First-principles data

At the GGA-PBEsol level, barium telluride (BaTe2) (space group #140) (biaxial ε∥ = +2%, (001) plane) (remark: without LO-TO splitting) shows a highest phonon wavenumber at q = 0 (without LO–TO splitting) of 171 1/cm. According to MACE-MPA-0 (machine-learned potential), Cd2SSe (space group #156) (biaxial ε∥ = -4.5%, (0001) plane) (remark: without LO-TO splitting) has a highest phonon wavenumber at q = 0 (without LO–TO splitting) of 260 1/cm. According to GGA-PBE, barium strontium cadmium arsenide (BaSrCdAs2) (space group #156) (remark: without LO-TO splitting) has a highest phonon wavenumber at q = 0 (without LO–TO splitting) of 158 1/cm. At the MACE-MPA-0 (machine-learned potential) level, Ga2AlSbAs2 (space group #156) (remark: without LO-TO splitting) shows a highest phonon wavenumber at q = 0 (without LO–TO splitting) of 338 1/cm. According to MACE-MPA-0 (machine-learned potential), LiBS2 (space group #122) (remark: without LO-TO splitting) has a highest phonon wavenumber at q = 0 (without LO–TO splitting) of 654 1/cm. According to LAK, PdIn (space group Pm-3m) (remark: without LO-TO splitting) has a highest phonon wavenumber at q = 0 (without LO–TO splitting) of 112 1/cm. At the GGA-PBEsol level, wurtzite CdSe (space group #186) (uniaxial strain ε = +3% along [0001]) (remark: without LO-TO splitting) shows a highest phonon wavenumber at q = 0 (without LO–TO splitting) of 178 1/cm. According to MACE-MPA-0 (machine-learned potential), TiV2NbO8 (space group C2/m) (remark: without LO-TO splitting) has a highest phonon wavenumber at q = 0 (without LO–TO splitting) of 671 1/cm. At the rev-vdW-DF2 level, gamma-GaSe (space group #160) (biaxial ε∥ = +1.2%, (0001) plane) (remark: without LO-TO splitting) shows a highest phonon wavenumber at q = 0 (without LO–TO splitting) of 292 1/cm. Experiment gives unstrained GaSe (γ, R3m) a highest zone-centre phonon of 307.4 cm⁻¹ (single crystal, 298 K, A1 mode, Raman scattering). At the GGA-PBE level, tantalum niobium nitride (TaNbN2) (space group #174) (remark: without LO-TO splitting) shows a highest phonon wavenumber at q = 0 (without LO–TO splitting) of 668 1/cm. At the SevenNet-0 (machine-learned potential) level, In2PAs (space group #156) (remark: without LO-TO splitting) shows a highest phonon wavenumber at q = 0 (without LO–TO splitting) of 308 1/cm. According to GGA-PBEsol, B2 MgPd (remark: without LO-TO splitting) has a highest phonon wavenumber at q = 0 (without LO–TO splitting) of 247 1/cm. At the GGA-PBE level, scandium gallium aluminum nitride (ScGaAl2N4) (space group #156) (remark: without LO-TO splitting) shows a highest phonon wavenumber at q = 0 (without LO–TO splitting) of 756 1/cm. At the GGA-PBE level, corundum-type In2O3 (space group #167) (biaxially strained by +2% in the (0001) plane, cell otherwise fixed) (remark: without LO-TO splitting) shows a highest phonon wavenumber at q = 0 (without LO–TO splitting) of 527 1/cm. When unstrained In2O3 (R-3c) is measured, the highest zone-centre phonon is 590.3 cm⁻¹ (powder, room-temperature Raman scattering). According to GGA-PBE, Zr2CN (space group #123) (biaxially strained by +3% in the (100) plane, cell otherwise fixed) (remark: without LO-TO splitting) has a highest phonon wavenumber at q = 0 (without LO–TO splitting) of 464 1/cm. At the r²SCAN level, TiCo2Bi (space group Fm-3m) (remark: without LO-TO splitting) shows a highest phonon wavenumber at q = 0 (without LO–TO splitting) of 191 1/cm. According to GFN1-xTB (tight binding), beta-Sn (space group I41/amd) (+2% biaxial strain in the (001) plane) (remark: without LO-TO splitting) has a highest phonon wavenumber at q = 0 (without LO–TO splitting) of 192 1/cm. When Sn (β-Sn, I41/amd) is measured, the highest zone-centre phonon is 126.6 cm⁻¹ (Γ5 mode, zero-pressure value of fit to pressure data, Raman spectroscopy). At the RPBE level, Cd3MgS2Se2 (space group #156) (remark: without LO-TO splitting) shows a highest phonon wavenumber at q = 0 (without LO–TO splitting) of 298 1/cm. At the LDA level, copper selenide (CuSe) (space group #129) (biaxially strained by +2.4% in the (001) plane, cell otherwise fixed) (remark: without LO-TO splitting) shows a highest phonon wavenumber at q = 0 (without LO–TO splitting) of 238 1/cm. Experiment gives unstrained CuSe (hexagonal CuSe, P63/mmc) a highest zone-centre phonon of 262 cm⁻¹ (powder, micro-Raman spectroscopy). At the vdW-DF-cx level, zinc-blende HgSe (space group F-43m) (remark: without LO-TO splitting) shows a highest phonon wavenumber at q = 0 (without LO–TO splitting) of 120 1/cm. When it is measured, the highest zone-centre phonon is 132 cm⁻¹ (far-infrared reflectivity). At the GGA-PBEsol level, CdAl2Se2Te2 (space group #5) (remark: without LO-TO splitting) shows a highest phonon wavenumber at q = 0 (without LO–TO splitting) of 354 1/cm. At the GGA-PBE level, delta-AuSn (space group P63/mmc) (remark: without LO-TO splitting) shows a highest phonon wavenumber at q = 0 (without LO–TO splitting) of 145 1/cm. At the PET-OMAD-S (machine-learned potential) level, a sheet of InTe (+1% biaxial strain in its plane) (remark: without LO-TO splitting) shows a highest phonon wavenumber at q = 0 (without LO–TO splitting) of 197 1/cm. At the optB88-vdW level, CaLa2Ti intermetallic (space group #164) (remark: without LO-TO splitting) shows a highest phonon wavenumber at q = 0 (without LO–TO splitting) of 170 1/cm.